r²SCAN run on AuLa (space group Pnma, No. 62) finished: net magnetization = 0.00 μB/atom
r2SCAN+rVV10 run on Ga4Hg3Se9 (space group C2, No. 5) finished: volume per atom = 25.7 Å^3/atom
r²SCAN run on OsMnO4 (space group Cmmm, No. 65) finished: formation energy = -1.54 eV/atom
HSE06 run on ZnC2O4 (space group C2/m) finished: calculated minimum direct band gap = 4.09 eV
r2SCAN+U run on Li4Fe5P6O24 (space group P1, No. 1) finished: formation energy = -2.30 eV/atom
r2SCAN+U run on FeNi4O5 (space group I4/m, No. 87) finished: D_calc = 6.58 g/cm³, formation energy with respect to competing phases = 33 meV per atom
G0W0@r2SCAN run on vaterite-type yttrium borate (space group C2/c, No. 15) finished: calculated smallest vertical QP gap minus fundamental QP gap (G₀W₀ without e–h interaction) = 0.02 eV
r²SCAN run on PbPd2Gd (space group Fm-3m, No. 225) (remark: the magnetic order is undecided) finished: maximum atomic magnetic moment μ_max = 7.07 Bohr magnetons, magnetic polarization J = 0.00 T, modulus of the electron spin polarization P(E_F) = 0.0 %, ferromagnetic stabilization energy relative to the lowest competing magnetic order = -3 meV per magnetic atom
HSE06 with spin-orbit coupling run on Tl2O3 (space group C2/m) finished: calculated E_gap = 0.34 eV; vs experimental value: Tl2O3 (Ia-3): band gap 1.4 eV
HSE06 run on PbSbO2Br (space group Cmcm, No. 63) finished: calculated minimum direct band gap = 2.78 eV; vs experimental value: PbSbO2Br (alloy, I4/mmm): band gap 2.67 eV (UV/Vis diffuse reflectance)
r²SCAN run on Cu3Sr (space group P-62m, No. 189) finished: volume per atom = 20.8 Å^3/atom
r2SCAN+rVV10 run on CuFeO5P (space group C2/c, No. 15) finished: D_calc = 4.40 g/cm³, formation energy with respect to competing phases = 34 meV per atom, atomization energy per atom = 5.16 eV/atom